At the GW (G₀W₀@PBE) level, a C atom occupying a S lattice site in rhombohedral GaS (space group R-3m) (1 in 14) shows a computed maximum gap around the Fermi energy of 1.280 eV and a computed E_LUMO − E_HOMO of 0.967 eV. Measurements on GaS (3-layer polytype, R-3m) find a band gap of 2.55 eV (film, room-temperature photoluminescence).

According to WC, a neutral vacant As site in orthorhombic GaAl3P2As2 (space group Amm2) (32-atom cell) has a computed maximum gap around the Fermi energy of 0.579 eV and a computed E_LUMO − E_HOMO of 0.000 eV.

According to TASK, monoclinic Ge2N2O (space group Cm) has a computed maximum gap around the Fermi energy of 4.357 eV and a computed E_LUMO − E_HOMO of 4.357 eV.

According to DFT (r2SCAN), a neutral Na vacancy (site 1 of 2) in Na2YInI6 (space group R3) (30-atom cell) has a computed maximum gap around the Fermi energy of 2.058 eV and a computed E_LUMO − E_HOMO of 0.335 eV.

At the r2SCAN+D3(BJ) level, a Ca atom occupying an In lattice site (site 1 of 2) in gamma-InSe (space group R3m) (1 in 14) shows a computed maximum gap around the Fermi energy of 0.671 eV and a computed E_LUMO − E_HOMO of 0.000 eV. Experimentally, undoped InSe (γ, R3m) has a band gap of 1.25 eV (single crystal, 298 K, PL peak energy, exfoliated multilayer flake about 20 nm thick, photoluminescence).

At the hybrid DFT (HSE06) level, a Sn atom occupying a Ga lattice site (site 4 of 4) in rhombohedral Ga4Al2BP7 (space group R3m) (1 in 16) shows a computed maximum gap around the Fermi energy of 1.329 eV and a computed E_LUMO − E_HOMO of 0.000 eV.

According to DFT (r2SCAN), triclinic CsLi2YBr6 (space group P1) has a computed maximum gap around the Fermi energy of 4.755 eV and a computed E_LUMO − E_HOMO of 4.755 eV.

According to DFT (r2SCAN), a neutral vacant I site (site 2 of 3) in orthorhombic ordered K0.2Na0.8I (space group Immm) (30-atom cell) has a computed maximum gap around the Fermi energy of 3.159 eV and a computed E_LUMO − E_HOMO of 0.388 eV.

According to optPBE-vdW, an As atom occupying a Te lattice site (next to 1 Cd, 2 Mg and 1 Zn) in monoclinic MgCdZn2Te4 (space group Pm) (12.5% As) has a computed maximum gap around the Fermi energy of 1.010 eV and a computed E_LUMO − E_HOMO of 0.000 eV.

According to hybrid DFT (HSE06), B substituting for Zn in Sr3ZnPtO6 (space group R-3c) (1 in 4) has a computed maximum gap around the Fermi energy of 2.309 eV, a computed E_LUMO − E_HOMO of 0.200 eV, a total spin moment per cell of 1 Bohr magnetons and a maximum site-projected spin moment of 0.277 Bohr magnetons.

At the hybrid DFT (HSE06) level, a Ta atom occupying a Ti lattice site in tetragonal Zn2TiO4 (1 in 4) shows a computed maximum gap around the Fermi energy of 2.942 eV, a computed E_LUMO − E_HOMO of 0.890 eV, a total spin moment per cell of 1 Bohr magnetons and a maximum site-projected spin moment of 0.650 Bohr magnetons. Experimentally, undoped Zn2TiO4 (cubic inverse spinel, Fd-3m) has an optical gap of 3.44 eV (direct Tauc plot, phase assigned within multiphase powder, diffuse reflectance Tauc plot).

According to r2SCAN0, Pd on a lattice site (site 1 of 2) in Ge-III (1 in 48) has a computed maximum gap around the Fermi energy of 0.783 eV and a computed E_LUMO − E_HOMO of 0.783 eV.